First-principles data

According to GGA-PBEsol, L21 Cu2GdIn has a cell volume per atom of 17.7 A^3/atom. When it is measured, the volume is 18.31 Å³/atom (diffraction).